Calculated properties

As measured, RuGa2 (Fddd) has a formation enthalpy of -123 kJ/mol (give or take 0.017, by direct synthesis calorimetry). When RuGa2 (space group Fddd) is calculated with PBE0, the formation energy is -0.60 eV per atom.